First-principles data

Task: estimate the hybrid DFT (HSE06) result for tetragonal intermetallic Ti5WZn2 (I4/mmm).
Answer: formation enthalpy -0.1 eV atom⁻¹

Task: estimate the HSE06+D3(BJ) result for trigonal Hf3S5Te (P31m).
Answer: computed electronic band gap 1.5 eV

Task: estimate the DFT (r2SCAN) result for monoclinic gallium antimonate (P2/c).
Answer: computed electronic band gap 2.1 eV

Q: What does hybrid DFT (HSE06) give for orthorhombic ScB4N5 (Imm2)?
A: The reflectance (589 nm) is 16.33 %, the real part of the complex refractive index at 589 nm is 2.344, the absorption index k at 589 nm is 0.154, the real part of the complex refractive index at 193 nm is 2.883 and the absorption index k at 193 nm is 0.595.

Task: estimate the vdW-DF2 result for IrGe (Pnma) (+3.6% shear strain between [100] and [001]).
Answer: computed electronic band gap 0.0 eV
When unstrained IrGe (Pnma) is measured, the band gap is 0 eV (a metal, no gap).

Task: estimate the DFT (r2SCAN) result for Ga4Al2As3P3 (P3m1).
Answer: mean atomic volume 22 Å³/atom

Q: What does PBEsol+DMFT give for monoclinic intermetallic VFePdNi (P2/m) (at the lattice parameters of MnFePdNi)?
A: The computed electronic band gap is 0.0 eV.

Task: estimate the WC result for cubic zinc fluorotitanate (Fm-3m) (remark: doubtful).
Answer: hole effective mass (harmonic mean over directions) 1.192 m_e

Task: estimate the DFT (PBEsol) result for monoclinic Sc3Ag3Te2Se4 (C2/m) (shear strain of +3.38% between the [001] and [010] directions).
Answer: ΔE vs. the undeformed cell 1.537 meV atom⁻¹ and tangential stress 0.654 GPa

Task: estimate the DFT (PBEsol) result for trigonal platinum thallium fluoride PtTl2F6 (P-3m1).
Answer: mean atomic volume 16 Å³/atom

Task: estimate the HSE03 result for trigonal Cd4SSe3 (P3m1).
Answer: computed minimum direct band gap 1.481 eV

Task: estimate the DFT (r2SCAN) result for WAsBi (I4/mmm) (on the lattice of WSbBi).
Answer: electronic DOS in a window of about ±0.2 eV centered on the Fermi energy 0.664 states/eV per atom

Q: What does vdW-DF-cx give for MgCu4Sn (F-43m) (-2.25% uniaxial strain along [001])?
A: The electronic DOS in a window of about ±0.2 eV centered on the Fermi energy is 0.147 states/eV per atom.

Task: estimate the DFT (PBEsol) result for body-centered cubic platinum (remark: doubtful: the cell is unstable against strain in DFT).
Answer: C11 205.7 GPa, C12 314.5 GPa and C44 165.8 GPa

Task: estimate the DFT (PBEsol) result for Li2BaCd2Ge2 (R-3m) (+1% uniaxial strain along [1-100]).
Answer: electronic DOS in a window of about ±0.2 eV centered on the Fermi energy 0.268 states/eV per atom, ΔE vs. the undeformed cell 0.495 meV atom⁻¹ and σ_uniaxial (tensile > 0) 0.790 GPa

Q: What does DD-RSH-CAM give for beta-cristobalite silicon(IV) oxide (I-42d)?
A: The computed electronic band gap is 11.2 eV.
As measured, SiO2 (quartz, P3121) has a band gap of 9.0 eV (approximate).

Q: What does DFT (LDA) give for CsTcBr6 (R-3m)?
A: The mean atomic volume is 31 Å³/atom.

Q: What does TASK give for trigonal indium manganese gallium fluoride InMnGaF6 (P312)?
A: The maximum spin magnetic moment on a single atom is 4.698 μB.

Task: estimate the DFT (r2SCAN) result for CuAgAl2S3Te (Cm) (remark: doubtful).
Answer: hole effective mass (harmonic mean over directions) 0.675 m_e

Task: estimate the HSEsol result for tetragonal carbon diselenide (P42/mnm) (under an applied pressure of 6 GPa).
Answer: computed electronic band gap 1.4 eV

Task: estimate the SevenNet-0 (machine-learned potential) result for orthorhombic yttrium scandium niobium silicide YScNb2Si2 (Ima2).
Answer: G_H 24.81 GPa, modulus of elasticity (Hill average) 69.19 GPa, Poisson's ratio (Voigt–Reuss–Hill average) 0.394, polycrystalline longitudinal sound velocity 5.187 km/s, transverse acoustic velocity v_T in polycrystalline form 2.168 km/s and θ_D from the mean sound velocity 270.3 K

Task: estimate the PET-OMAD-S (machine-learned potential) result for hexagonal intermetallic LaCuGa (P63/mmc).
Answer: G_H 21.73 GPa, modulus of elasticity (Hill average) 58.61 GPa, C11 127.8 GPa, C12 66.92 GPa, C13 49.04 GPa and C33 58.94 GPa

Q: What does HSE06+BSE give for trigonal magnesium metaphosphate (P-31m)?
A: The E_b^exc of the direct-exciton ground state is 0.869 eV, the E_X (lowest bright state) is 7.932 eV and the n at 589 nm including e–h interaction is 1.743.
In the lab, MgP2O6 (amorphous) shows a refractive index of 1.4974 (at 546.06 nm, melt-quenched glass).

Task: estimate the DFT (r2SCAN) result for trigonal rubidium copper scandium fluoride RbCuScF6 (P312).
Answer: degree of spin polarisation around E_F -100 % and maximum spin magnetic moment on a single atom 0.781 μB